Ti₃Fe₂Si₃ (No. 193) by r2SCAN meta-GGA -> largest atomic moment 2.27 μB, magnetisation 0.00 T, size of the spin polarisation at Fermi level 0.00 %, lead of parallel spins over the best other order -65 meV per magnetic atom
Gd(CN₂)Cl (No. 11) by r2SCAN meta-GGA -> volume 14.6 Å³ per atom
ZnAl₂Se₂S₂ (No. 5), (1 1 1̄)-oriented surface by r2SCAN meta-GGA (remark: may be polar) -> surface energy 0.58 J/m²
Sr₈Cu₃In₄N₅ (No. 71) by r²SCAN+rVV10 -> volume 22.1 Å³ per atom [observed: volume 22.43 Å³/atom (diffraction)]
Ti3Pt (Pm-3n) by r2SCAN meta-GGA (remark: the magnetic order is undecided) -> net moment 0.12 μB per atom
Ag₂BeSiS₄ (No. 7), (0 1 0)-oriented surface by r²SCAN+rVV10 -> semilocal ionisation energy 6.31 eV, semilocal electron affinity 3.46 eV
ZrCuSiAs (No. 129), (0 0 1)-oriented surface, slab: large by r2SCAN meta-GGA -> adsorption energy of Cl by r2SCAN -1.72 eV
Ga₃SiCN₃ (No. 6), bismuth incorporated on the silicon sublattice by r²SCAN, against HSE06's band edges -> defect's donor level, below the conduction-band bottom 1.11 eV, defect's acceptor level, above the valence-band top 3.14 eV, defect's deepest level, from the nearer band edge 1.11 eV
Bi₂TeSe₂ (No. 160) by optB86b-vdW -> density 7.59 g/cm³, energy above competing phases -1 meV/atom [observed: Bi2TeSe2 (skippenite, R-3m): density 7.94 g/cm³ (calculated from X-ray cell)]
Ti₄WC₄N (No. 166) by r2SCAN meta-GGA -> theoretical band gap 0.00 eV
Rb₆AlSb₃ (No. 11), (1 0 1̄)-oriented surface by r²SCAN+rVV10 -> surface energy 0.26 J/m²
ordered BeGeAs₀.₅P₁.₅ (No. 5), (3 1 1̄)-oriented surface by r²SCAN+rVV10 (remark: may be polar) -> surface energy 1.35 J/m²
Zr₃Si (No. 86), (2 1 0)-oriented surface by r²SCAN+rVV10 -> work function 3.69 eV
TaBe (No. 63), (1 1 1)-oriented surface by r2SCAN meta-GGA -> surface energy 2.95 J/m²
ordered Cu₂Sn₀.₇₅Ge₀.₂₅S₃ (No. 1), (0 0 1)-oriented surface by r2SCAN meta-GGA -> surface energy 0.33 J/m²
Hf₂₄Mo₈C₃₂O (No. 1), without spin polarization by r2SCAN meta-GGA -> energy of formation -0.81 eV per atom